crystal & symmetry & case & method & remark & result & measured \\
\hline
InAlN2 & R-3m & using the ScAlN2 cell parameters & LDA & - & theoretical Eg^dir 2.642 eV & Al0.5In0.5N (alloy, wurtzite, P63mc): optical gap 2.56 eV (film, sputtered on sapphire, degenerate n-type 10^20-10^21 cm-3, Burstein-Moss shifted) \\
Cu2CoAuP2 & Pmn2_1 & - & r²SCAN+rVV10 & - & N(E) within ~0.4 eV of EF 0.473 states/eV per atom & - \\
Ti2CoCu & Pm & on the lattice of Zr2CoCu & TPSS & - & N(E) within ~0.2 eV of EF 1.109 states/eV per atom; Fermi velocity averaged over the Fermi surface 1.796 10⁵ m/s & - \\
Ga4InN5 & R-3m & using the Sc4InN5 cell parameters & r2SCAN & - & average nearest-neighbour interatomic distance 2.255 Å; average of the 6 shortest interatomic distances from the Ga site 2.246 Å & - \\
wurtzite magnesium oxide & P6_3mc & -2.4% [1-100] uniaxial strain & PBE+D3(BJ) & - & energy relative to the unstrained structure 2.407 meV per atom; applied uniaxial stress (σ > 0 for tension) -2.569 GPa & - \\
In2GaN2As & Imm2 & - & PBE+D4 & doubtful: it includes the strain energy of another functional's geometry & heat of formation 0.02 eV per atom & - \\
zinc-blende boron nitride & - & +1.2% [110] uniaxial strain & HSE06 & - & theoretical Eg^dir 10.34 eV & BN (hexagonal (h-BN), P63/mmc): smallest direct gap 6.45 eV (film, doped, 300 K, photocurrent excitation spectroscopy) \\
Pb2TiSnO6 & P4/mmm & - & PBEsol & - & density 8.790 g/cc; average nearest-neighbour interatomic distance 2.130 Å; a-axis lattice constant 4.008 Å; unit-cell edge length c 7.961 Å; average of the 12 shortest interatomic distances from the Pb site 2.828 Å & - \\
tellurium-I & - & +1.2% [0001] uniaxial strain & LDA (VWN) & - & theoretical VBM–CBM gap 0.00 eV & unstrained Te (P3121): band gap 0.33 eV (0 K) \\
Cs2CdPbBr6 & Fm-3m & - & PBE+D3(BJ) & - & me* 0.26 m₀ & - \\
NaZnCoF6 & P4_2nm & - & PBE+U & - & volume 12.6 A^3/atom & - \\
PtNi3Si4 & Pm & +1.5% biaxial strain parallel to (001), zero out-of-plane strain & GFN1-xTB (tight binding) & doubtful: it relaxed to a cell whose proportions differ from the given one's by over 8% & energy relative to the unstrained structure 4.014 meV per atom; average in-plane stress (σxx + σyy)/2 (tensile > 0) 2.613 GPa & - \\
Cu2FeGeSe4 & I-42m & - & r2SCAN & - & volume 21.6 A^3/atom & - \\
MgCu2TiO4 & C2/m & biaxially strained by +2% in the (100) plane & PBE & doubtful & hole effective mass (harmonic mean over directions) 3.685 m₀ & - \\
HfZr3O8 & Pmm2 & - & vdW-DF-cx & - & me* 0.82 m₀ & - \\
ZrTi2Ta2N5 & R3m & - & r2SCAN & - & theoretical VBM–CBM gap 0.00 eV & - \\
Pb2HfZrO6 & P4mm & +0.8% biaxial strain in the (110) plane & LAK & - & theoretical Eg^dir 3.023 eV & - \\
rubidium hexafluoronickelate(IV) & Fm-3m & biaxially strained by +1% in the (001) plane & PET-OMat-S+D3(BJ) (machine-learned potential) & - & energy relative to the unstrained structure 0.319 meV per atom; average in-plane stress (σxx + σyy)/2 (tensile > 0) 0.309 GPa & - \\
Hf4TiC2N3 & R3m & -1.5% [0001] uniaxial strain & PBEsol & - & volume 11.3 A^3/atom & - \\
cubic titanium carbide & - & - & PBEsol & without LO-TO splitting & top zone-centre optical mode 542 1/cm & - \\
K2PtC2 & P-3m1 & - & PET-OMat-S (machine-learned potential) & - & volume 24.6 A^3/atom & - \\
W3Pd2Si4 & C2/m & - & MACE-MPA-0 (machine-learned potential) & - & heat of formation -0.13 eV per atom & - \\
GaAl6NAs6 & Cm & - & PET-MAD-S 1.6 (machine-learned potential) & - & heat of formation -0.59 eV per atom & - \\
KBaZrNbO6 & F-43m & +0.8% biaxial strain in the (001) plane & PBEsol & - & minimum optical phonon frequency ω_min at the Γ point (imaginary modes negative) 65.00 1/cm; direction-averaged optical dielectric constant 5.373; directionally averaged long-wavelength refractive index 2.318; optical birefringence (extraordinary minus ordinary) 0.001 & - \\
MgCd3S4 & Amm2 & - & HSE06@PBE & - & theoretical VBM–CBM gap 2.37 eV & - \\
wurtzite gallium arsenide & P6_3mc & using the AlAs cell parameters & PBEsol+D3(BJ) & without LO-TO splitting & top zone-centre optical mode 274 1/cm & GaAs (P63mc): highest zone-centre phonon 267 cm⁻¹ (nanostructure, Raman scattering at room temperature) \\
orthorhombic cesium lead bromide & - & -1% [100] uniaxial strain & r2SCAN & doubtful: the result may have an error that comes from the set-up or the analysis & me* 0.67 m₀ & - \\
hcp aluminum & - & - & PBEsol & - & volume 16.3 A^3/atom & Al (Fm-3m): volume 16.60 Å³/atom (diffraction) \\
TaNbO5 & I4mm & - & r2SCAN & - & volume 18.9 A^3/atom & - \\
rock-salt CrN & Fm-3m & - & PET-OMat-S (machine-learned potential) & not the ground state & K0 201 GPa & bulk modulus 257 GPa (powder, 300 K, synchrotron X-ray diffraction in a large-volume press) \\
Ba2CuTe3 & P-6 & at 2 GPa & PBEsol & - & a-axis lattice constant 7.788 Å; unit-cell edge length c 4.939 Å; density 4.615 g/cc; average nearest-neighbour interatomic distance 2.726 Å; minimum distance from Cu to its nearest neighbors 2.444 Å; largest Cu–ligand distance in the first coordination shell 2.444 Å & - \\
YAlSe3 & R32 & -3% biaxial strain in the (0001) plane & PBEsol & - & energy relative to the unstrained structure 14.71 meV per atom; average in-plane stress (σxx + σyy)/2 (tensile > 0) -3.270 GPa & - \\